Calculated properties

formula; space group; system; functional; remark; result; experiment
tetragonal NbRuSr2O6; No. 87; biaxially strained by -1.5% in the (001) plane; DFT (PBEsol); -; lattice strain perpendicular to the (001) planes 1.108 %; -
trigonal GaB5N4As2; No. 156; -; r2SCAN meta-GGA; doubtful; electronic density of states near the Fermi level (within about 0.4 eV) 0.100 states/eV per atom; -
rock-salt VN; Fm-3m; -; HSE06 hybrid DFT; -; theoretical bandgap energy 0.00 eV; band gap = 0 eV (NaCl type, a metal, no gap)
B2 iron monoaluminide; -; biaxially strained by +0.8% in the (001) plane; DFT-LDA; -; mean atomic volume 11.2 Å³ per atom; unstrained FeAl (Pm-3m): volume = 12.32 Å³/atom (diffraction)
ZrHfSe4; -; two-dimensional crystal; PET-MAD-S 1.6 (machine-learned potential); -; wavenumber of the lowest-lying optical phonon at the Brillouin zone centre (negative if imaginary) 55.96 cm⁻¹; -
orthorhombic MgPbSSe; No. 25; -; PET-OMAD-S (machine-learned potential); -; mean atomic volume 25.0 Å³ per atom; -
trigonal Ga4TeSeS2; No. 156; -3.6% biaxial strain in (0001), no Poisson relaxation; PBE+D3(BJ); -; wavenumber of the lowest-lying optical phonon at the Brillouin zone centre (negative if imaginary) 26.28 cm⁻¹; -
rhombohedral GaPd3Pb2; No. 166; -; PET-MAD-S 1.6 (machine-learned potential); -; mean atomic volume 18.9 Å³ per atom; -
L12 ScPt3; Pm-3m; -; DFT-LDA; -; mean atomic volume 15.1 Å³ per atom; volume = 15.45 Å³/atom (diffraction)
tetragonal Al2Ga3As3Sb2; No. 119; ε_[110] = -0.75%, uniaxial; DFT (PBE); -; "a 4.193 Å; c 29.69 Å; calculated density 4.654 g/cm^3; ⟨dNN⟩ 2.544 Å; minimum first-shell coordination distance d_min of As 2.518 Å; first-shell As bond distance (max.) 2.522 Å"; -
monoclinic PtNbS4; No. 12; at 1 gigapascals; DFT-LDA; -; mean atomic volume 17.8 Å³ per atom; -
tetragonal SnHgAg2Se4; No. 121; -; MACE-MPA-0 (machine-learned potential); -; bulk modulus 40 GPa; -